DFT results

[HSE06+D3(BJ)] Sc2CF2 (P-3m1): computed smallest direct gap = 2.385 eV, shear modulus (Hill average) = 67.95 GPa, Young's modulus (Hill average) = 162.1 GPa, elastic constant C11 = 293.2 GPa, elastic constant C12 = 78.77 GPa, elastic constant C13 = 60.69 GPa
[vdW-DF3-opt2] In5AlAs3P3 (P3m1) (remark: doubtful: the gap is so narrow that the bands may be crossed or inverted): computed smallest direct gap = 0.036 eV
[rVV10] white elemental phosphorus (P-1), at 1 GPa: computed smallest direct gap = 2.494 eV [experimental value: P (fibrous red phosphorus, P-1) at ambient pressure: band gap = 1.9 eV]
[HSEsol] Al3NP2 (P6_3mc), at 7.5 GPa: computed smallest direct gap = 0.907 eV
[hybrid DFT (HSE06)] ordered Hg0.25Zn0.75S (Cm), at 1.5 GPa: computed smallest direct gap = 2.306 eV
[GW (G0W0 from r2SCAN)] TlVF6 (R-3m), on the lattice of TlTaF6: computed smallest direct gap = 6.889 eV
[hybrid DFT (HSE06)] ordered Cs0.5K0.5LaO2 (P-6m2): computed smallest direct gap = 4.462 eV
[revM06] Ca3SSe2 (Immm): computed smallest direct gap = 5.359 eV
[hybrid DFT (HSE06)] Sc2In2AlN5 (R3m): computed smallest direct gap = 3.398 eV, hole mass (harmonic mean over directions) = 0.555 m_e
[TASK] HfSn4Se10 (P-3m1): computed smallest direct gap = 1.684 eV
[HISS] Li3SbS4 (P-43m), -0.5% biaxial strain in the (001) plane: computed smallest direct gap = 2.954 eV
[DD-RSH-CAM] RbLiGeF6 (P312), +2.4% shear strain between [0001] and [1-100]: computed smallest direct gap = 14.04 eV
[DD-RSH-CAM] Ag3SO4F (P-43m), -2% uniaxial strain along [110]: computed smallest direct gap = 5.995 eV
[B1WC] alpha-stannous sulfide: computed smallest direct gap = 1.846 eV [experimental value: smallest direct gap = 1.23 eV (20 K, photoreflectance)]
[HSEsol] half-Heusler ScAuSn (F-43m), -1% uniaxial strain along [001]: computed smallest direct gap = 1.666 eV
[DFT (r2SCAN)] ordered Mg0.75Zn0.25O (P4/mmm), -4.5% uniaxial strain along [100]: computed smallest direct gap = 4.291 eV
[r2SCAN+rVV10] BaSr2ZnSi2O8 (P-3m1): computed smallest direct gap = 5.511 eV
[DD-PBE0] LuGaO3 (Imma), on the lattice of LuAlO3: computed smallest direct gap = 6.683 eV
[DD-r2SCANH] LaSc2LuO6 (P3m1), on the lattice of LaY2LuO6: computed smallest direct gap = 5.700 eV
[HLE17] Y6MoO12 (R-3), -3% uniaxial strain along [11-20]: computed smallest direct gap = 2.336 eV
[r2SCANh] K3GaP2O8 (C2/m): computed smallest direct gap = 6.406 eV
[DFT (r2SCAN)] full-Heusler TiFe2Sn, +3.6% shear strain between [001] and [110]: computed smallest direct gap = 0.315 eV
[hybrid DFT (HSE06)] LiLa2AuO2Te2 (P-4m2), on the lattice of LiLa2AuO2Se2: computed smallest direct gap = 2.224 eV
[r2SCAN+rVV10] W2CrSe4Te2 (P3m1) (remark: not the ground state; doubtful): computed smallest direct gap = 0.727 eV
[DD-RSH-CAM] MgZn2Te3 (C222_1): computed smallest direct gap = 2.824 eV
[r2SCAN+D3(BJ)] α-trigermanium tetranitride, -1.2% uniaxial strain along [11-20]: computed smallest direct gap = 2.982 eV
[MS2] GaAl2N3 (P-3m1), at 8 GPa: computed smallest direct gap = 4.748 eV [experimental value: GaAl2N3 (alloy, P63mc): band gap = 4.87 eV (film, optical transmittance and reflectance)]
[DFT (r2SCAN)] marcasite-type ruthenium diarsenide (Pnnm), +1% uniaxial strain along [001]: computed smallest direct gap = 0.925 eV
[AM05] ordered In0.4Ga0.6P0.6As0.4 (R3m): computed smallest direct gap = 0.160 eV
[hybrid DFT (HSE06)] In2Ge2ScGaSe6 (C2) (remark: doubtful): computed smallest direct gap = 0.980 eV
[hybrid DFT (HSE06)] LiMgP (R-3m): computed smallest direct gap = 2.823 eV
[DFT (LDA)] Li2CaOSe (P4/mmm): computed smallest direct gap = 2.601 eV